{"compound": "rutile-type iridium oxide", "method": "DFT-PBEsol", "formation energy per atom [eV per atom]": -0.88, "expt.": "formation enthalpy = -240.16 kJ/mol, or -0.8297 eV/atom (298 K)"}
{"compound": "zinc-blende beryllium telluride", "system": "+0.8% biaxial strain in the (001) plane", "method": "PBEsol+D3", "atomic volume [Å^3/atom]": 21.9}
{"compound": "cubic TiCoBi", "space_group": "F-43m", "method": "DFT-PBEsol", "bulk modulus [GPa]": 138}
{"compound": "Pt (platinum)", "system": "at 10 GPa", "method": "GFN1-xTB (tight binding)", "atomic volume [Å^3/atom]": 16.5, "expt.": "Pt (Fm-3m) at ambient pressure: volume = 15.09 Å³/atom (diffraction)"}
{"compound": "cubic antiperovskite Ca3NSb", "system": "+1.2% uniaxial strain along [001]", "method": "PBEsol on HSE06 bands+SOC", "directionally averaged electron mobility at 300 K [cm² V⁻¹ s⁻¹]": 190.8, "electron mobility μ_e in the loading direction at T = 300 K [cm² V⁻¹ s⁻¹]": 292.0, "electron mobility μ_e at 300 K averaged over directions normal to the stress axis [cm² V⁻¹ s⁻¹]": 140.1, "hole mobility at 300 K averaged over x, y and z [cm² V⁻¹ s⁻¹]": 266.0, "300 K mobility of holes in the loading direction [cm² V⁻¹ s⁻¹]": 214.5, "average μ_h normal to the stress axis at 300 K [cm² V⁻¹ s⁻¹]": 291.8}
{"compound": "cubic CuAg3I4", "space_group": "P-43m", "method": "PET-OMAD-S (machine-learned potential)", "modulus of rigidity (Hill average) [GPa]": 7.20, "VRH Young's modulus [GPa]": 20.26, "highest Gamma-point phonon wavenumber of the calculated cell [cm-1]": 142.8, "formation energy referenced to the F-43m phases of CuI and AgI [meV/atom]": 3.979, "Voigt-Reuss-Hill Poisson ratio ν_VRH": 0.407, "longitudinal wave speed c_L in a polycrystal [km s⁻¹]": 2.808}
{"compound": "tetragonal VZrTiN3", "space_group": "I4mm", "method": "DFT-PBEsol", "bulk modulus [GPa]": 279}
{"compound": "otavite (CdCO3)", "space_group": "R-3c", "method": "DFT (LDA)", "atomic volume [Å^3/atom]": 11.0, "expt.": "volume = 11.39 Å³/atom (diffraction)"}
{"compound": "cubic VW3", "space_group": "Fm-3m", "method": "DFT-r2SCAN", "remark": "doubtful: it includes the strain energy of another functional's geometry", "mixing enthalpy (reference states: V and W, both in space group Im-3m) [meV/atom]": -89.08}
{"compound": "wurtzite ZnS", "space_group": "P63mc", "system": "started as wurtzite", "method": "GW (G₀W₀@PBE)", "calculated band gap E_g [eV]": 3.44, "expt.": "band gap = 3.91 eV (2H, 2 K, gap at Gamma)"}
{"compound": "YGaN2", "space_group": "P-4m2", "system": "-3% biaxial strain in the (001) plane, other dimensions held", "method": "DFT-PBE", "calculated E_g^dir [eV]": 1.929}
{"compound": "tetragonal NbMo2", "space_group": "I4/mmm", "method": "DFT-PBEsol", "bulk modulus [GPa]": 247}
{"compound": "CaAl2S4", "space_group": "I-4", "method": "DFT-PBEsol", "C33 [GPa]": 29.66, "C44 [GPa]": 19.78, "Voigt-Reuss-Hill Poisson ratio ν_VRH": 0.260, "longitudinal wave speed c_L in a polycrystal [km s⁻¹]": 4.904, "v_t (polycrystal) [km s⁻¹]": 2.792, "Debye characteristic temperature from elastic data [K]": 329.7}
{"compound": "In2AlSb3", "space_group": "I-4m2", "method": "HSE06@PBE", "calculated E_g^dir [eV]": 0.872}
{"compound": "tetragonal In2AlP2As", "space_group": "I-4m2", "method": "DFT-PBEsol", "v_t (polycrystal) [km s⁻¹]": 2.738, "Debye characteristic temperature from elastic data [K]": 313.4}
{"compound": "trigonal GaBNP", "space_group": "P3m1", "system": "+3.6% biaxial strain in the (0001) plane", "method": "DFT-PBEsol", "C33 [GPa]": 389.4, "C44 [GPa]": 81.50, "strain energy E_s [meV/atom]": 35.93, "average of the two in-plane principal stresses (tension taken as positive) [GPa]": 12.89, "Voigt-Reuss-Hill Poisson ratio ν_VRH": 0.170, "longitudinal wave speed c_L in a polycrystal [km s⁻¹]": 8.055}
{"compound": "trigonal ZrWC", "space_group": "P3m1", "method": "PET-OMat-S (machine-learned potential)", "C44 [GPa]": 71.78, "Voigt-Reuss-Hill Poisson ratio ν_VRH": 0.307, "longitudinal wave speed c_L in a polycrystal [km s⁻¹]": 5.415, "v_t (polycrystal) [km s⁻¹]": 2.859, "Debye characteristic temperature from elastic data [K]": 390.6}
{"compound": "B2 PdCu", "space_group": "Pm-3m", "system": "+1.2% biaxial strain in the (001) plane", "method": "DFT-PBEsol", "resistivity ρ at 300 K [μΩ-cm]": 4.6, "expt.": "unstrained PdCu (Pm-3m): resistivity = 5.48 μΩ cm (polycrystal, 295 K, resistometry)"}
{"compound": "GaAl2Sb2As", "space_group": "I-4m2", "method": "DFT-PBE", "atomic volume [Å^3/atom]": 27.7}
{"compound": "trigonal TiWC", "space_group": "P3m1", "method": "DFT (LDA)", "calculated band gap E_g [eV]": 0.00}
{"compound": "CsCl-type LaIn", "method": "PET-OMAD-S (machine-learned potential)", "C11 [GPa]": 37.70, "C12 [GPa]": 56.83, "C44 [GPa]": 28.60}
{"compound": "tetragonal PbTiO3", "space_group": "P4mm", "system": "+2% biaxial strain in the (001) plane", "method": "DFT-PBE", "remark": "doubtful", "electron effective mass m* [m0]": 0.80}
{"compound": "NaLiH2", "space_group": "P4/mmm", "method": "DFT-PBEsol", "atomic volume [Å^3/atom]": 11.1}
{"compound": "ScInGaN3", "space_group": "P3m1", "system": "+1.5% biaxial strain in the (0001) plane", "method": "PET-MAD-S 1.6+D3(BJ) (machine-learned potential)", "atomic volume [Å^3/atom]": 11.2}
{"compound": "tetragonal NiRhAl2", "space_group": "P4/mmm", "system": "on the lattice of TiRhAl2", "method": "DFT-PBE", "density of states N(E) averaged over approximately E_F ± 0.2 eV [states/eV per atom]": 0.368, "Fermi-surface average of v_F [10⁵ m/s]": 7.238, "largest atomic spin magnetic moment [μB]": 0.000}
{"compound": "antiperovskite Sr3NSb", "space_group": "Pm-3m", "system": "+0.8% biaxial strain in the (111) plane", "method": "DFT (LDA)", "remark": "doubtful: the gap is so narrow that the bands may be crossed or inverted", "calculated E_g^dir [eV]": 0.059, "expt.": "unstrained Sr3NSb (Pm-3m): band gap = 1.15 eV (powder, diffuse reflectance)"}
{"compound": "wurtzite magnesium telluride", "method": "PET-OMAD-S (machine-learned potential)", "bulk modulus [GPa]": 36}
{"compound": "tetragonal TaW2", "space_group": "I4/mmm", "method": "DFT-PBEsol", "density of states N(E) averaged over approximately E_F ± 0.2 eV [states/eV per atom]": 0.376, "Fermi-surface average of v_F [10⁵ m/s]": 8.327, "modulus of rigidity (Hill average) [GPa]": 128.8, "VRH Young's modulus [GPa]": 335.5, "C11 [GPa]": 479.6, "C12 [GPa]": 186.8}
{"compound": "alpha-tantalum", "system": "at 4 GPa", "method": "WC", "density of states N(E) averaged over approximately E_F ± 0.2 eV [states/eV per atom]": 1.286, "Fermi-surface average of v_F [10⁵ m/s]": 6.255}
{"compound": "tetragonal ZrVC2", "space_group": "P4/mmm", "method": "DFT-PBEsol", "bulk modulus [GPa]": 259}
{"compound": "trigonal PbAlGeH", "space_group": "P3m1", "system": "on the lattice of BaAlGeH", "method": "DFT-PBEsol", "density of states N(E) averaged over approximately E_F ± 0.2 eV [states/eV per atom]": 0.147}
{"compound": "hexagonal LiBaAs", "space_group": "P6_3/mmc", "method": "DFT-PBEsol", "bulk modulus [GPa]": 39}